crystal	symmetry	system	functional	remark	theoretical minimum direct band gap [eV]	expt.
tetragonal cadmium telluromolybdate	#113	-	PBE+D3	D3 may have made this false	3.23	band gap = 3.59 eV (tetragonal)
ZrGeTe4	Cmc21	-	HSE06+D3	-	0.64	-
tetragonal AuCl3Cs perovskite	-	-	r2SCAN+D4	-	0.72	-
monoclinic ClInS4Sb2	#12	geometry: r2SCAN-rVV10	QSGW	-	2.70	band gap = 1.8 eV (UV-vis diffuse reflectance)
monoclinic MoO7TeZn2	#4	-	B3LYP	-	5.17	-
rhombohedral C2CaK2O6	#166	-	HSE06	-	6.17	-
beta-gallium monosulfide	-	-	r2SCANh	-	2.96	smallest direct gap = 3.05 eV (hexagonal)
monoclinic Li2SO4·H2O	#4	-	r2SCANh	-	7.44	-